Computed values

According to r2SCAN meta-GGA, TiNb$_2$Co$_2$NiSi$_3$ (20$\bar{1}$) (P2$_1$/c, #14) (no spin) has a vacuum work function of 4.57 eV. According to r²SCAN with spin-orbit coupling, W$_8$Sb$_{16}$O$_{47}$S (P1, #1) has a spin splitting at the top of the valence band with the r2SCAN meta-GGA of 0.000 meV, a coefficient of the k-linear term in the valence-band-edge spin splitting calculated with r2SCAN of 0.03 eV Å, a Rashba contribution to the spin texture at the valence band edge (r2SCAN) of 0.00 %, a r2SCAN spin splitting at the conduction band minimum of 0.000 meV and a r2SCAN k-linear spin-splitting coefficient at the CBM of 0.03 eV Å. According to DFT (PBEsol), Hf$_4$Zr$_5$ (P6$_3$/mmc, #194) has a cell volume per atom of 22.1 Å³/atom. At the r2SCAN meta-GGA level, La$_4$Zn$_3$O$_4$TeSe$_2$S$_2$ (001) (I$\bar{4}$m2, #119) shows a valence band maximum below the vacuum level of 5.10 eV. At the r²SCAN+rVV10 level, tribarium tungstate (Fm$\bar{3}$m, #225) shows a magnetization M of 0.00 μB per atom. At the r2SCAN meta-GGA level, Mg$_3$Hf$_4$Co$_4$Cu$_3$Sb$_7$ (010) (Imm2, #44) (no spin) shows a surface energy γ of 1.28 J m-2. According to r2SCAN meta-GGA, K$_2$La$_4$O$_4$Te$_3$ (I4/mmm, #139) has a D$_{calc}$ of 5.51 g cm⁻³, an energy above the lowest-energy combination of other phases of 66 meV per atom and an atomization energy per atom of 5.50 eV/atom. According to rev-vdW-DF2, Ca$_4$InO (Cmcm, #63) has a formation energy from the elements of -1.22 eV/atom. According to HSE06 hybrid DFT, K$_3$YSc$_2$Se$_2$S$_4$ (C2/m, #12) has a magnetization M of 0.00 μB per atom. According to HSE06 hybrid DFT, CsCuHfS$_3$ (Cmcm, #63) has a calculated band gap of 1.65 eV. Experimentally, CsCuHfS3 (Cmcm) has a band gap of 1.7 eV (powder, diffuse reflectance). According to r2SCAN meta-GGA, Sc$_2$Hf$_5$Tl$_2$Al$_2$C$_4$ (0001) (P$\bar{3}$m1, #164) (remark: on the Sc side of (0001), next to Sc) has a final-state energy for H$_2$ dissociation onto adjacent sites (r2SCAN) of -2.20 eV. At the r²SCAN+U level, Ni$_7$CrNb$_{16}$O$_{48}$ (C2, #5) shows a formation energy from the elements of -2.67 eV/atom.